First-principles data

Q: What does PBE+D3(BJ) give for a 2D sheet of bismoclite (BiOCl) (2-layer)?
A: The electron affinity is 4.8 eV.

When MoTe2 (2H hexagonal, P63/mmc) is measured, the band gap is 0.83 eV.
Q: What does PBE0@PBE give for 3R-MoTe$_2$?
A: The computed band gap is 1.7 eV.

Experiment gives bulk AlAs (F-43m) a band gap of 2.16 eV (298 K).
Q: What does HSEsol give for the (110) surface of AlAs (t$_{film}$ = 8.1 Å)?
A: The computed band gap is 1.8 eV.

Q: What does MACE-MPA-0 (machine-learned potential) give for Pd$_4$Ni$_2$Si$_3$ [Amm2, orthorhombic]?
A: The volume is 13 Å³ per atom.

Task: estimate the DFT (PBEsol) result for a neutral native As interstitial in ScInAlAs$_3$ [P3m1, trigonal] (24-atom cell, μ$_i$ = μ$_i$(pure element)).
Answer: formation energy 1.4 eV

Q: What does DFT (PBEsol) give for Ga substituting for Ge in Pd4Al3Ge [R3] (1 in 4)?
A: The substitution energy is -0.8 eV.

Task: estimate the DFT-LDA result for a neutral Se vacancy in a sheet of Al2SeS (36-atom cell).
Answer: computed widest gap near the Fermi level 1.345 eV and computed gap between filled and empty levels 1.345 eV

Task: estimate the DFT (PBEsol) result for the (111) surface of Pd (t$_{film}$ = 13.7 Å).
Answer: density of states within about 0.2 eV of the Fermi level 2.340 states/eV per atom

Task: estimate the DFT (r2SCAN) result for As substituting for S (site 2 of 2) in Cd$_3$S$_2$Se [P3m1, trigonal] (sublattice concentration 1/8).
Answer: lattice constant a 4.209 Å, lattice constant c 10.46 Å, mean distance from the doped site to its 4 nearest neighbours 2.611 Å and change in volume per atom 0.958 %

Task: estimate the DFT-LDA result for Ge substituting for Ga (6-fold site) in Ga$_3$Te$_4$ [I4$_1$/amd, tetragonal] (sublattice concentration 1/12).
Answer: density of states within about 0.4 eV of the Fermi level 0.294 states/eV per atom

Q: What does SevenNet-0 (machine-learned potential) give for the (001) surface of C49 ZrSi$_2$ (t$_{film}$ = 5.5 Å)?
A: The surface energy is 1.7 J/m².

Task: estimate the DFT (PBEsol) result for the (11$\bar{2}$0) surface of NiTeSe [P3m1, trigonal] (t$_{film}$ = 3.7 Å).
Answer: surface energy 0.5 J/m²